Simulation summary

Task: estimate the PBE+U result for Rb3GdCl6 [Fm-3m].
Answer: magnetic moment 0.7 μB per atom

Q: What does r2SCAN give for Hf2Sn3O10 [Cmmm]?
A: The formation energy is -2.6 eV per atom.

Task: estimate the PBEsol result for CuZnW2O8 [P2] (remark: doubtful).
Answer: density of states within about 0.4 eV of the Fermi level 0.321 states/eV per atom

Q: What does vdW-DF-cx give for TaNbC2 [P-6] (ε_biax = +1.2% in the (0001) plane)?
A: The density of states within about 0.4 eV of the Fermi level is 0.546 states/eV per atom.

Q: What does PBE+rVV10L give for Hf2Zr2S7Se [Cm]?
A: The theoretical smallest direct gap is 0.423 eV.

Task: estimate the LDA result for Al3P2As [P3m1].
Answer: transverse speed of sound in a polycrystal 3.949 km/s and elastic Debye temperature 475.8 K

Q: What does PBE give for KBiSn2O6 [Amm2] (-1% uniaxial strain along [010])?
A: The longest distance from K to its first shell of neighbours is 3.609 Å and the mean transverse strain is 0.268 %.

Q: What does PBEsol give for In6P5As [C222] (ε_biax = +1.2% in the (001) plane)?
A: The energy relative to the unstrained cell is 1.947 meV/atom and the mean in-plane stress, positive in tension is 0.998 GPa.

Task: estimate the SCAN result for B20 RuGe [P213] (external pressure of 4 GPa).
Answer: volume 14 Å³ per atom

Task: estimate the PBEsol result for marcasite-type NiSb2 (ε_biax = -0.8% in the (010) plane).
Answer: lowest optical phonon at the zone centre (negative if imaginary) 89.19 cm⁻¹

Q: What does PBEsol give for orthorhombic TiNiSi [Pnma] (ε_biax = -1.5% in the (001) plane)?
A: The density of states within about 0.4 eV of the Fermi level is 0.512 states/eV per atom, the energy relative to the unstrained cell is 6.724 meV/atom and the mean in-plane stress, positive in tension is -5.471 GPa.

Task: estimate the PBEsol result for WTiO4 [Cmmm].
Answer: lattice constant a 6.631 Å, lattice constant b 6.860 Å, lattice constant c 2.840 Å, density 7.602 g/cm³, mean distance to the nearest neighbour 1.971 Å and shortest distance from Ti to its first shell of neighbours 1.965 Å

Task: estimate the PBEsol result for NbW3O8 [Cmmm].
Answer: volume 11 Å³ per atom

Q: What does r2SCAN give for MgAgSb [F-43m] (+2.4% biaxial strain in the (001) plane)?
A: The lowest optical phonon at the zone centre (negative if imaginary) is 123.0 cm⁻¹.

Task: estimate the GW (G0W0@PBE) result for tetragonal ZrO2 (ε_biax = +3% in the (110) plane, all other strains zero).
Answer: theoretical band gap 5.3 eV
Measurements on unstrained ZrO2 (tetragonal, P42/nmc) find a band gap of 5.8 eV.

Q: What does PBE give for defect chalcopyrite CdGa2S4 [I-4]?
A: The volume is 24 Å³ per atom.
Experiment gives CdGa2S4 (I-4) a volume of 22.37 Å³/atom (diffraction).

Q: What does PBEsol give for CoNi3Cu2Sn6 [P-3m1]?
A: The density of states within about 0.4 eV of the Fermi level is 0.515 states/eV per atom.

Task: estimate the LDA result for AlPO4 [P21] (ε_biax = +3% in the (010) plane).
Answer: volume 14 Å³ per atom
As measured, unstrained AlPO4 (P3221) has a volume of 12.88 Å³/atom (298 K, diffraction).

Task: estimate the r2SCAN result for MgFe3O2F6 [P21/c].
Answer: largest spin moment on one atom 4.020 μB

Task: estimate the GW (G0W0@PBE) result for MgZnO2 [P3m1] (ε_biax = +1.5% in the (0001) plane).
Answer: theoretical band gap 3.4 eV
Experiment gives MgZnO2 (alloy, P63mc) a band gap of 4.5 eV (film).

Task: estimate the HSE06 result for BaMnSn2 [I4/mmm].
Answer: magnetic moment 0.1 μB per atom

Q: What does PBEsol give for Cu2TlS2 [I4/mmm]?
A: The volume is 18 Å³ per atom.
As measured, Cu2TlS2 (I4/mmm) has a volume of 19.09 Å³/atom (diffraction).

Q: What does SevenNet-0 (machine-learned potential) give for LaNiCdSi [Cmmm]?
A: The bulk modulus is 77 GPa.

Task: estimate the PBEsol result for LiLaMo2O8 [I-4] (remark: doubtful).
Answer: electron effective mass 2.28 electron masses

Q: What does r2SCAN give for RhTe [P63/mmc]?
A: The density of states within about 0.2 eV of the Fermi level is 0.604 states/eV per atom and the mean Fermi velocity is 4.955 10⁵ m/s.

Q: What does PBEsol give for MnW2Si [Fm-3m] (remark: not the ground state)?
A: The density is 13.74 g/cm³, the mean distance to the nearest neighbour is 2.606 Å, the lattice constant a is 6.017 Å and the mean distance from the W site to its 8 nearest neighbours is 2.606 Å.

Q: What does MACE-MPA-0 (machine-learned potential) give for rock-salt LaAs [Fm-3m] (-3% biaxial strain in the (001) plane)?
A: The lowest optical phonon at the zone centre (negative if imaginary) is 105.4 cm⁻¹.

Q: What does SCC-DFTB (tight binding) give for C [Fd-3m] (at 4 GPa)?
A: The volume is 6 Å³ per atom.
As measured, C (Fd-3m) at ambient pressure has a volume of 5.67 Å³/atom (313 K, diffraction).

Task: estimate the r2SCAN result for La2SbO2 [I4/mmm].
Answer: formation energy -3.0 eV per atom

Q: What does PBEsol give for BaReO3 [P63mc] (ε_biax = -1% in the (0001) plane)?
A: The density of states within about 0.2 eV of the Fermi level is 0.462 states/eV per atom, the energy relative to the unstrained cell is 1.844 meV/atom and the mean in-plane stress, positive in tension is -1.665 GPa.

Q: What does revTPSS give for Ge3N4 [I-43d] (remark: doubtful: it includes the strain energy of another functional's geometry)?
A: The energy relative to the P63/m structure is 40.80 meV/atom.

Task: estimate the optB88-vdW result for tetragonal AgI [P4/nmm] (ε_biax = +3% in the (001) plane).
Answer: theoretical band gap 1.2 eV
Measurements on unstrained AgI (P63mc) find a band gap of 2.8 eV.